InZnScO$_4$ (space group R3m) by GGA-PBEsol -> stiffness matrix element C13 95.64 GPa, stiffness matrix element C33 225.4 GPa, stiffness matrix element C44 52.19 GPa, Poisson's ratio (Hill) 0.346, longitudinal wave speed c$_L$ in a polycrystal 6.447 km s⁻¹, aggregate shear-wave velocity V$_S$ 3.131 km s⁻¹
NbTiSi$_2$ (space group Immm), (1 0 0) facet, 5.4 Å film by GGA-PBE -> workfunction 4.08 eV
SnZrS$_4$ (space group C2/m) by PBE+D3(BJ) -> average spacing between adjacent layers 5.748 Å
BeSiP$_2$ (space group R3m), neutral interstitial phosphorus, 52-atom cell by mBJ -> calculated maximum bandgap in the neighbourhood of the Fermi energy 0.559 eV, calculated E$_{LUMO}$ − E$_{HOMO}$ 0.000 eV
AgCo$_3$ (space group Pmmn), (1 0 0) facet, 6.2 Å film by GGA-PBEsol -> avg. NN distance r$_{NN}$ 2.429 Å, geometric slab thickness excluding atomic radii 4.606 Å, minimum nearest-neighbour distance 2.362 Å
Mg2Zn (space group P-62m), (10-10) surface, 9.3 Å film by WC -> workfunction 3.09 eV
CdZnSn2O6 (space group R3), neutral Sn vacancy (site 1 of 2), 40-atom cell by RPBE -> total spin magnetic moment of the cell 4 Bohr magnetons, maximum local spin moment 0.525 Bohr magnetons
CuCa$_2$O$_3$ (space group Immm), (0 0 1) facet, 6.0 Å film by MACE-MPA-0 (machine-learned potential) -> surface energy per unit area 0.72 J/m^2
MoWS$_3$Se (space group Cm), 2D slab, 2 layers by PBE+D3(BJ) -> energy of cleavage 0.58 J/m^2
Sn$_4$Ge$_{10}$SiC (space group Pm) by AM05 (remark: doubtful: the cell and its end members may not have kept one structure) -> mixing energy relative to Sn$_2$Ge$_5$Si and Sn$_2$Ge$_5$C in the Pm structure -54.74 meV atom⁻¹
LiOH (space group P4/nmm), 2D slab, 2 layers by HSE06@PBE -> E$_{vac}$ − E$_{CBM}$ 0.89 eV
NiAl, (110) film, about 14 Å thick, with Fe for the outermost Al by vdW-DF-C09 -> net magnetization 0.51 Bohr magnetons per atom
TiHfO$_4$ (space group P4/nbm) by GGA-PBE -> static ε$_r$ 33.3 [measured: TiHfO4 (alloy, Pbcn): static permittivity 33 (293 K, dielectric measurement at 1 kHz)]
t-NbLaO$_4$, (0 0 1) facet, 11.7 Å film by LDA -> calculated direct gap E$_g$,dir 3.886 eV [measured: bulk NbLaO4 (monoclinic fergusonite, C2/c): band gap 4.35 eV (powder, UV-vis diffuse reflectance)]
B2 TiOs (space group Pm-3m), Pt substituting for Os, 1 in 16 by GGA-PBEsol -> lattice parameter a 3.063 Å, ⟨d$_{NN}$⟩ (dopant site, 8-fold coordination) 2.690 Å, relative change in volume per atom 0.291 %
Al$_4$P$_3$As (space group R3m) by PBE0@PBE -> calculated maximum bandgap in the neighbourhood of the Fermi energy 2.683 eV, calculated E$_{LUMO}$ − E$_{HOMO}$ 2.683 eV